1. CdGa4O8Zn [F-43m]: PBE0@PBE calculated band gap 4.36 eV
2. KTaO3 [Pm-3m], -3.6% biaxial strain in the (001) plane, other dimensions held: HSE calculated band gap 3.23 eV; vs lab value: unstrained KTaO3 (perovskite, Pm-3m): band gap = 3.5 eV
3. Nb2S3Se, nanosheet: PBEsol+SOC calculated band gap 0.00 eV
4. BaBiFZn [P4/nmm]: HSE03 calculated band gap 0.00 eV
5. ZrSnTe4 [P-3m1], -0.5% biaxial strain in the (0001) plane: r2SCAN+rVV10 calculated band gap 0.00 eV
6. zinc-blende ZnS [F-43m], (111) in-plane biaxial strain of -1%: GW (G0W0 from LDA) calculated band gap 3.19 eV; vs lab value: unstrained ZnS (sphalerite, F-43m): band gap = 3.7 eV (0 K)
7. B2 PtHf [Pm-3m]: GGA-PBE calculated band gap 0.00 eV
8. yttrium tantalate [P-4m2]: RPBE calculated band gap 2.42 eV; vs lab value: YTaO4 (phase not stated): optical gap = 5.1 eV (absorbance spectrum)
9. AsGaInSb [R3m]: r²SCAN calculated band gap 0.00 eV
10. Cu3Au-type InPt3: GGA-PBE calculated band gap 0.00 eV; vs lab value: band gap = 0 eV (Cu3Au type, a metal, no gap)
11. NaCl-type barium monoxide: r2SCAN+D3(BJ) calculated band gap 2.35 eV; vs lab value: band gap = 3.9 eV
12. gallium(III) nitride [P63/mmc]: MS2 calculated band gap 1.47 eV; vs lab value: GaN (hexagonal, P63mc): band gap = 3.44 eV (298 K)
13. Cl2LaP2Ta [R-3m]: r²SCAN (remark: doubtful: so small a gap may close between the k-points) calculated band gap 0.07 eV
14. Ti4SSe7 [P3m1]: GGA-PBEsol calculated band gap 0.00 eV
15. C [Fd-3m], +2% biaxial strain in the (001) plane: GGA-PBEsol calculated band gap 3.32 eV; vs lab value: unstrained C (diamond, Fd-3m): band gap = 5.48 eV (0 K)
16. B2TaTi [R-3m]: GGA-PBEsol calculated band gap 0.00 eV
17. Al3O6Y [R3]: HSE06@PBE calculated band gap 6.94 eV
18. anatase-type SnO2 [I41/amd]: GGA-PBE calculated band gap 1.59 eV; vs lab value: SnO2 (tetragonal): band gap = 3.6 eV (bulk value)
19. CdSSeZn [Pmm2], +0.8% strain applied along the [001] axis: r2SCANh calculated band gap 1.93 eV; vs lab value: Cd0.5Zn0.5S0.5Se0.5 (wurtzite, P63mc): band gap = 2.45 eV (film, 300 K, optical transmission)
20. gallium(II) sulfide, nanosheet: GGA-PBE calculated band gap 2.57 eV
21. GeIr6Pb [P-6m2]: GGA-PBEsol calculated band gap 0.00 eV
22. potassium hexabromoselenate [Fm-3m], (001) in-plane biaxial strain of +1%: PBE0@PBE calculated band gap 3.08 eV
23. Mo2SSeTe2 [Cm], +6.75% shear strain between [100] and [010]: LDA calculated band gap 0.46 eV
24. BaCaO6Ti2 [Pm]: HSE calculated band gap 3.53 eV
25. Sc2Ge2S5 [P-3m1]: PBEsol0 calculated band gap 2.00 eV
26. CsCuO [Cmcm]: SCAN calculated band gap 1.36 eV
27. 1T-hafnium diselenide: WC calculated band gap 0.20 eV; vs lab value: band gap = 1.31 eV (20 K, transmittance and thermoreflectance)
28. Cd4ClIP6 [C2]: GGA-PBE calculated band gap 1.09 eV
29. CN2NbW2 [Cm], Cm ordering, 67% unlike pairs: GGA-PBE calculated band gap 0.00 eV
30. Al6BaHfNi4 [P6/mmm], (0001) in-plane biaxial strain of -1.2%: LDA calculated band gap 0.00 eV
31. elpasolite Cs2NaScF6 [Fm-3m]: WC calculated band gap 7.00 eV
32. Janus SnSSe [P3m1]: r2SCAN+D3(BJ) calculated band gap 1.25 eV; vs lab value: SnSSe (alloy, P-3m1): band gap = 1.59 eV (nanostructure, diffuse reflectance)